Within r²SCAN, La₅Rh₃Se₂ (P3̄m1, #164) is found to have an enthalpy of formation of -1.35 eV per atom. Within r2SCAN+rVV10, Ni₃Ga₂Sb₄ (P3̄m1, #164) is found to have an enthalpy of formation of -0.10 eV per atom. Within r²SCAN, CoNi₆ (P6̄m2, #187) is found to have an enthalpy of formation of 0.22 eV per atom. Cr2Ru3Al (P-3m1) was studied in PBEsol, where its enthalpy of formation equals -0.12 eV per atom. CsTlGe₂Te₃ (P2₁3, #198) was studied in r2SCAN+rVV10, where its enthalpy of formation equals -0.32 eV per atom. Ag₃ScO₃ (P1̄, #2) was studied in r²SCAN, where its enthalpy of formation equals -1.47 eV per atom. CuZnO₂ (Pnnm, #58) was studied in r2SCAN+U, where its enthalpy of formation equals -1.18 eV per atom. Ta₃Mo₃C (P2₁/m, #11) (nonmagnetic calculation) was studied in r²SCAN, where its enthalpy of formation equals -0.26 eV per atom. Within r²SCAN, Cd₂Nb₂O₇ (Fd3̄m, #227) is found to have an enthalpy of formation of -2.36 eV per atom. SiSe₂ (Ibam, #72) was studied in r²SCAN, where its enthalpy of formation equals -0.52 eV per atom. When it is measured, the formation enthalpy is -180 kJ/mol (298 K, thermochemical tables). NaAgFe₂S₄ (Pc, #7) was studied in r²SCAN, where its enthalpy of formation equals -0.67 eV per atom. Within r²SCAN, LaZr₂TiN₅ (P2₁, #4) is found to have an enthalpy of formation of -1.72 eV per atom.